Calculated properties

* Zn4MgO5 in I-4m2, under biaxial strain of -4.5% in the (100) plane: rigid-ion Morse (force field) mean atomic volume 11.3 Å^3/atom
* fcc Sc: GGA-PBE mean atomic volume 24.6 Å^3/atom; vs experimental value: volume 23.41 Å³/atom (diffraction)